DFT results

compound; symmetry; system; method; remark; result; measured
rhombohedral Al3MnTa2; R-3m, rhombohedral; -; r²SCAN+rVV10; -; "largest site-resolved magnetic moment 2.88 Bohr magnetons; magnetization 0.00 T; absolute spin polarisation at the Fermi level 0.00 %; lowest energy among non-FM spin configurations, referenced to FM -14 meV per magnetic atom"; -
cubic silver molybdate; Fd-3m, cubic; face: (1 1 0); a search for surface states (r²SCAN); -; "calculated portion of the bandgap spanned by surface states 0.29 eV; calculated band gap narrowing due to occupied surface states 0.18 eV; calculated extent of unoccupied surface states into the band gap 0.11 eV"; -
OsSi2; Cmce; (211) surface; r²SCAN+rVV10; -; E_surf 2.38 J m-2; -
cubic MgPt2Ti(331) slab; Fm-3m, cubic; -; DFT (r2SCAN); -; E_surf 1.41 J m-2; -
rhombohedral Ge5Mn12(01-12) slab; R32, rhombohedral; -; RPBE; -; "RPBE ΔE_ads(*H) -0.63 eV; RPBE-calculated adsorption energy E_ads for OH -0.86 eV; H adsorption energy minus OH adsorption energy (RPBE) 0.23 eV"; -
orthorhombic Hf3N4Zr; Cmmm, orthorhombic; -; DFT (r2SCAN); -; total magnetic moment per atom 0.00 μ_B/atom; -
monoclinic CdO6Pb2Te; C2/c, monoclinic; -; hybrid DFT (HSE06); -; calculated band gap 3.25 eV; -
YNiGe2; Cmcm; -; DFT-PBEsol; -; total magnetic moment per atom 0.00 μ_B/atom; -
trigonal In2S6Zn3; P3m1, trigonal; -; r²SCAN+rVV10; -; atomic volume 21.3 Å³ per atom; volume 22.29 Å³/atom (diffraction)
KBa3Ga5Se10Cl2; P1; -; hybrid DFT (HSE06); -; "calculated min. direct gap 3.47 eV; calculated band gap with SOC 3.33 eV"; -
Mg4Zr3; I4/mmm; -; r²SCAN+rVV10; the magnetic order is undecided; "largest site-resolved magnetic moment 0.54 Bohr magnetons; magnetization 0.07 T; absolute spin polarisation at the Fermi level 2 %; lowest energy among non-FM spin configurations, referenced to FM 2 meV per magnetic atom"; -
thortveitite (scandium disilicate); -; non-spin-polarized; DFT (r2SCAN); -; atomic volume 11.5 Å³ per atom; Sc2Si2O7 (C2/m): volume 11.47 Å³/atom (diffraction)